{"formula": "Ag₃Sb", "sg": "Pmmn", "xc": "PBE", "near-Fermi-level density of states (DOS, window half-width ≈ 0.2 eV) [states/eV per atom]": 0.214}
{"formula": "ordered Ge₁.₅Si₁.₅N₄", "sg": "Imm2", "xc": "PBE", "unit cell dimension a [Å]": 5.692, "lattice parameter b [Å]": 5.716, "unit-cell parameter c [Å]": 8.068}
{"formula": "MoPt2-type Pt₂V", "xc": "PBEsol", "volume [Å³ per atom]": 14.2, "experiment": "volume 14.39 Å³/atom (diffraction)"}
{"formula": "C₂MoSi", "sg": "P6₃mc", "case": "arsenic at the carbon position (As_C) (next to 3 Mo and 1 Si), 1 in 16", "xc": "r2SCAN", "unit cell dimension a [Å]": 3.139, "unit-cell parameter c [Å]": 11.30, "average distance from the dopant site to its 4 nearest neighbors [Å]": 2.459, "relative change in volume per atom [%]": 3.590}